First-principles data

SrYbMg4Sb4 in P2/m by DFT (PBEsol) -> volume 28 Å³/atom
WSTe in R3m, #160 by PBE+D3(BJ) -> lattice constant a 3.320 Å, lattice constant c 19.10 Å, density 9.389 g/cm³, mean distance to the nearest neighbour 2.520 Å
MgInGe in F-43m, #216 by revPBE -> density of states within about 0.2 eV of the Fermi level 0.607 states/eV per atom, mean Fermi velocity 8.031 10⁵ m/s
MnGe3S2Se2 in Imm2, #44 by DFT (PBEsol) -> magnetic moment 0.6 μB/atom
HfW2VO8 in P-4m2 by PET-OMat-S (machine-learned potential) (remark: doubtful: it relaxed to a cell whose proportions differ from the given one's by over 8%) -> volume 13 Å³/atom
GeSe in Pnma, #62, cell parameters taken from GeS by hybrid DFT (HSE06) (remark: doubtful: the step to a band edge, which was taken from another method's bands, may not hold here) -> calculated band gap 0.5 eV [observed: unstrained GeSe (Pnma): band gap = 1.08 eV (powder, optical reflectance)]
ordered CuIn0.5Al0.5O2 in P-3m1, #164 by r2SCAN+rVV10 -> electron effective mass 0.55 m_e
PdAu2Cu in P3m1, #156, at 8 GPa by DFT (r2SCAN) -> volume 15 Å³/atom